Computed values

compound & symmetry & system & functional & calculated band gap [eV] & measured \\
\hline
SSeTa & P3m1 & - & optB88-vdW & 0.00 & SSeTa (1T, P-3m1): band gap = 0 eV (a metal, no gap) \\
CdZn3O4 & Cm & +2% biaxial strain in the (100) plane, other dimensions held & PBE+D3 & 0.35 & CdZn3O4 (alloy, P63mc): band gap = 2.46 eV (film, near-band-edge luminescence) \\
Ba2O6SnZr & Fm-3m & - & PBEsol+U & 4.16 & BaZr0.5Sn0.5O3 (alloy, Pm-3m): band gap = 4.2 eV (UV-vis diffuse reflectance at room temperature) \\
AuPd & R-3m & under uniaxial strain of +1.2% in the [1-100] direction & PBEsol & 0.00 & - \\